Calculated properties

HSE gives MoTlOCl4 [C2] (+2% uniaxial strain along [001]) a magnetic moment per atom of 0.14 μB/atom.

mBEEF gives Sr3Cr2O8 [R-3m] a magnetic moment per atom of 0.15 μB/atom. Experiment gives Sr3Cr2O8 (monoclinic, orbitally ordered, C2/c) a saturation moment per atom of 0.1515 μB (single crystal, in a saturating field, 1.5 K, pulsed high-field magnetisation).

PBEsol+DMFT predicts that V4PbC2As [P-6m2] (on the lattice of V4GaC2As) has a maximum PM-phase persistent d-shell moment of 0.213 μB, a maximum instantaneous local moment of a d shell of 1.810 μB and a quasiparticle mass renormalization of 1.218.

GGA-PBEsol predicts that Li2BaNb2O7 [I4/mmm] has a conduction-band effective mass of 0.41 m_0.

HSE06+D3 gives CCl3F3Si [C2/m] (at 2 GPa) a calculated lowest direct band-gap energy E_dir of 7.792 eV.

HSE06+D3(BJ) gives TaS2 [Fmm2] an atomic volume of 18.4 Å3/atom. Experiment gives TaS2 (P63/mmc) a volume of 19.18 Å³/atom (diffraction).

r2SCAN+D3(BJ) gives CdBi2S4 [R-3m] an atomic volume of 24.3 Å3/atom.

SevenNet-0 (machine-learned potential) gives La2Mo2C3 [C2/m] (+3% biaxial strain in the (100) plane) an atomic volume of 16.9 Å3/atom.

EAM (force field) gives hcp Ru [P63/mmc] (+1.6% biaxial strain in the (0001) plane) an atomic volume of 14.1 Å3/atom. Measurements on unstrained Ru (P63/mmc) find a volume of 13.55 Å³/atom (diffraction).

GGA-PBEsol predicts that MoNi5 [P-62m] has a near-Fermi-level density of states (DOS, window half-width ≈ 0.2 eV) of 1.147 states/eV per atom.

r²SCAN gives Ru2Al3 [I4/mmm] (-0.5% biaxial strain in the (001) plane) an atomic volume of 13.4 Å3/atom.

DFT-LDA gives chrysene (C18H12) (at 0.5 GPa) a calculated band gap of 2.34 eV. Experiment gives C18H12 (C2/c) at ambient pressure an optical gap of 3.3 eV (20 K, transmission EELS).

PET-MAD-S 1.6 (machine-learned potential) gives Mg2AgAlS4 [I-4] an energy per atom referenced to the I-42m atomic arrangement of 13.76 meV/atom.

r²SCAN gives tetragonal zircon BiVO4 [I41/amd] (-1.6% biaxial strain in the (100) plane) a harmonic mean of the directional hole effective masses of 0.713 m_0, an E(ε) − E(0) of 7.552 meV/atom and an average in-plane stress (tensile positive) of -5.158 GPa.

r²SCAN predicts that Y2ZnSnO6 [C2/m] has an atomic volume of 12.4 Å3/atom.

GGA-PBEsol predicts that GdAuAl4Ge2 [R-3m] has a near-Fermi-level density of states (DOS, window half-width ≈ 0.2 eV) of 0.314 states/eV per atom, a spin polarisation of the electronic states near the Fermi level of -32.41 % and a largest local spin magnetic moment μ_spin of 6.957 μB.